How well do first-principles methods describe CsCdPO4 (P21)?

Volume
- calculated, r2SCAN meta-GGA: 17.66 Å³/atom
- experiment: 17.27 Å³/atom (100 K, diffraction)